Calculated properties

When the (010) marcasite-type osmium diphosphide surface (11.8 Å thick) is calculated with DFT-LDA, the EA is 5.0 eV.
When a neutral S vacancy (site 4 of 4) in InGa3S4 [P3m1] (32-atom cell) is calculated with r2SCAN+D4, the calculated maximum gap around the Fermi energy is 1.032 eV and the calculated highest occupied to lowest unoccupied eigenvalue gap is 1.032 eV.
When an ultrathin sheet of 3R-molybdenum diselenide (1-layer-thick film) is calculated with DFT-LDA, the EA is 4.0 eV.
When a (111) surface slab of Ag3In (thickness ≈ 10 Å, Au substituted for the outermost In) is calculated with DFT (PBEsol) (remark: doubtful), the density of states N(E) averaged over approximately EF ± 0.2 eV is 0.421 states/eV per atom.
We ran DFT (PBE) on AgAu3Pt [P1, triclinic] and found that its density of states N(E) averaged over approximately EF ± 0.4 eV is 0.342 states/eV per atom.
When the (010) ordered W0.5Mo0.5Si2 surface [P2_1/m, monoclinic] (4.5 Å thick) is calculated with DFT (PBE), the E_vac − EF is 4.3 eV.
We ran DFT (PBEsol) on the (110) surface of Ba2YNbO6 [Fm-3m] (6.0 Å film) and found that its surface energy per unit area is 1.2 J/m².
We ran AM05 on yttrium tantalate (YTaO4) [Cmmm, orthorhombic] and found that its volume per atom is 13 A^3/atom. Experimentally, YTaO4 (P2/c) has a volume of 12.25 Å³/atom (diffraction).
When Br_Se (next to 3 Ta) in Se4TaW [P-6m2, hexagonal] (site fraction 1/16) is calculated with DFT-LDA, the density of states N(E) averaged over approximately EF ± 0.4 eV is 0.255 states/eV per atom.
When the (001) surface of MgCuAl2 [Cmcm] (10.7 Å film) is calculated with MACE-MPA-0 (machine-learned potential), the surface energy per unit area is 1.2 J/m².
We ran HSE06@PBE on a (0001)-oriented surface of tin dioxide (SnO2) [P3_121, trigonal] (8.3 Å thick) and found that its calculated band gap is 3.4 eV. In experiments on bulk SnO2 (tetragonal, P42/mnm), the band gap is 3.6 eV.
We ran r2SCAN+D3(BJ) on Nb2CS2 [R-3m] and found that its lattice parameter a is 3.276 Å, its c-axis lattice parameter is 25.46 Å, its calculated density is 5.513 g/cm3, its avg. NN distance rNN is 2.335 Å and its average layer-to-layer distance is 8.487 Å. Experiment gives it a = 3.274, c = 25.465 Å (diffraction).
When Sb substituting for C (site 2 of 2) in GeC3O8 [C2] (1 in 6) is calculated with DFT (PBEsol), the lattice parameter a is 6.475 Å, the unit-cell edge length b is 6.201 Å, the c-axis lattice parameter is 6.403 Å, the average distance from the dopant site to its 4 nearest neighbors is 2.026 Å and the lattice volume change on a per-atom basis is 20.60 %.
When the (11-20) tr6-calcium disilicide surface (7.7 Å thick) is calculated with r2SCAN+rVV10 (remark: doubtful: it includes the strain energy of another functional's geometry), the surface energy per unit area is 1.1 J/m².
When an ultrathin sheet of delta-gallium selenide [P6_3mc, hexagonal] (layer count 3) is calculated with DFT-LDA, the calculated direct gap Eg,dir is 1.223 eV. As measured, GaSe (P63mc) has a band gap of 3.5 eV (film, 1 layer, 77 K, scanning tunnelling spectroscopy).
When beta-quartz germania [P6_222, hexagonal] is calculated with DFT (PBEsol) (remark: doubtful: it includes the strain energy of another functional's geometry), the formation enthalpy is -1.6 eV atom⁻¹. Measurements on GeO2 (hexagonal, P3121) find a formation enthalpy of -557.82 kJ/mol (298 K).
We ran rev-vdW-DF2 on Mo3Nb2 [C2/m, monoclinic] and found that its density of states N(E) averaged over approximately EF ± 0.2 eV is 0.552 states/eV per atom.
When a neutral B interstitial in GaBSb2 [P-4m2] (64-atom cell) is calculated with HSE03 (remark: doubtful), the net magnetic moment of the simulation cell (spin only) is 1.004 μ_B.
We ran PW91 on ordered Al0.5In0.5GaS3 [R3, rhombohedral] and found that its effective mass of electrons is 0.09 m₀.
When MgS2Se3TeZn5 [Pm, monoclinic] is calculated with MACE-MPA-0 (machine-learned potential), the GH is 21.90 GPa, the Young's modulus E in the Hill approximation is 57.49 GPa, the maximum phonon frequency at Γ (simulation cell) is 333.0 cm⁻¹, the ΔH_mix relative to Zn6S2Se3Te (Pm) and Mg6S2Se3Te (Pm) is 16.52 meV per atom, the Poisson's ratio (Hill) is 0.312 and the isotropic aggregate VP is 4.227 km s⁻¹.
We ran TPSS on the (11-20) C2K2Pt surface [P-3m1, trigonal] (5.1 Å thick) and found that its calculated band gap is 0.6 eV.
We ran DFT-LDA on CoFe2Rh [Fm-3m, cubic] and found that its density of states N(E) averaged over approximately EF ± 0.4 eV is 1.055 states/eV per atom, its spin polarization ratio near the Fermi energy is -52.26 % and its highest spin magnetic moment among all atomic sites is 2.831 μ_B.
We ran HSE06@PBE on neutral V_O (site 3 of 5) in silica (SiO2) [C2, monoclinic] (supercell size: 24 atoms) and found that its calculated maximum gap around the Fermi energy is 6.179 eV and its calculated highest occupied to lowest unoccupied eigenvalue gap is 6.179 eV. Experimentally, undoped SiO2 (amorphous, fused silica) has a band gap of 9.0 eV (298 K).
We ran HSE06@PBE on ordered AlP0.5Sb0.5 [P3m1, trigonal] and found that its calculated direct gap Eg,dir is 0.927 eV.